Calculated properties

B3LYP predicts that ordered In0.5Al0.5P (I-42d) has a formation energy from the elements of -0.67 eV per atom.
r2SCANh predicts that NaYbS2 (R-3m) has an Yb spin moment of 0.92 Bohr magnetons.
As measured, FeSO4·H2O (C2/c) has a bulk modulus of 45.2 GPa (high-pressure XRD). vdW-DF2 predicts that szomolnokite (FeSO4·H2O) (C2/c) has a bulk modulus K of 48 GPa.
PBEsol predicts that CuV2S4 (Fd-3m) (remark: in its own antiferromagnetic order) has a net magnetization of 0.00 μ_B/atom.